tetragonal ScNaO₂ [No. 141]; PBEsol; V/N: 11.2 Å3/atom; vs experiment: ScNaO2 (R-3m): volume = 11.77 Å³/atom (diffraction)
orthorhombic Co₂ErLuC₄ [No. 26]; PBE; V/N: 10.3 Å3/atom
delafossite CoPtO₂; PET-MAD-S 1.6 (machine-learned potential); V/N: 10.2 Å3/atom
tetragonal LiMnAsO₄ (lithium manganese arsenate) [No. 82], +1.6% uniaxial strain along [001]; PET-OMat-S (machine-learned potential); V/N: 14.3 Å3/atom